[r2SCAN] InMgLi₂ (space group No. 225): volume = 18.3 Å³ per atom
[SevenNet-l3i5 (machine-learned potential)] C14 Laves phase Fe₂Ti: volume = 12.5 Å³ per atom [measured: volume = 13.00 Å³/atom (diffraction)]